Sb$_{4}$S$_{3}$Te$_{3}$ (space group Cm) by PET-MAD-S 1.6+D3(BJ) (machine-learned potential) → formation energy per atom -0.24 eV/atom
Ag (silver) (space group Fm$\bar{3}$m), (111) surface, slab thickness = 4.7 Å by PBEsol → theoretical energy gap 0.00 eV; vs expt.: bulk Ag (Fm-3m): band gap 0 eV (a metal, no gap)
Hf4CN3 (space group Cmmm), neutral Hf vacancy (next to 2 C and 4 N), 32-atom cell, from the pure elements by r2SCAN (remark: doubtful: it includes the strain energy of another functional's geometry) → defect formation energy 3.46 eV
(10$\bar{1}$0) L11 CoPt surface, slab thickness = 5.5 Å by PBE → E$_{surf}$ 1.89 J/m2
CoAg (space group R-3m) by PBE → volume per atom 14.6 Å³/atom
(11$\bar{2}$0) ZrMoN$_{2}$ surface (space group P$\bar{6}$m2), slab thickness = 7.4 Å by r2SCAN → DOS within ~0.2 eV of E$_{F}$ 0.697 states/eV per atom
L12 TiNi$_{3}$ by PBEsol → formation energy per atom -0.50 eV/atom; vs expt.: TiNi3 (P63/mmc): formation enthalpy -140.3 kJ/mol, or -0.3635 eV/atom
MgO (space group F-43m), (110) surface, 4.9 Å film by PBE → electron affinity χ 2.76 eV; vs expt.: MgO (Fm-3m): electron affinity 1 eV
WMoO4 (space group P-6m2), Nb substituting for W, 1 in 4 by PBE+D3(BJ) → unit-cell parameter a 2.843 Å, unit-cell parameter c 9.920 Å, doped-site bond distance d$_{avg}$, averaged over the 6 nearest neighbours 2.073 Å, ΔV$_{atom}$/V$_{atom}$ 0.629 %
Al$_{2}$ScGaO$_{6}$ (space group Cm) by PBE → density 4.271 g/cm3, average nearest-neighbor distance ⟨d$_{NN}$⟩ 1.893 Å, unit-cell parameter a 11.17 Å, unit-cell parameter b 3.002 Å, unit-cell parameter c 6.379 Å, angle between the a and c axes of the conventional cell 105.9 °
CsCaH$_{3}$ (cesium calcium hydride) (space group R$\bar{3}$m), at a (111) biaxial strain of -1%, indices referred to the ordered structure's axes by AM05 → theoretical largest spacing between adjacent energy levels near the Fermi level 2.803 eV, theoretical electronic gap between occupied and empty levels 2.803 eV
Cd$_{2}$Zn$_{4}$S$_{3}$Se$_{3}$ (space group Cm) by MACE-MPA-0 (machine-learned potential) → formation energy per atom -0.70 eV/atom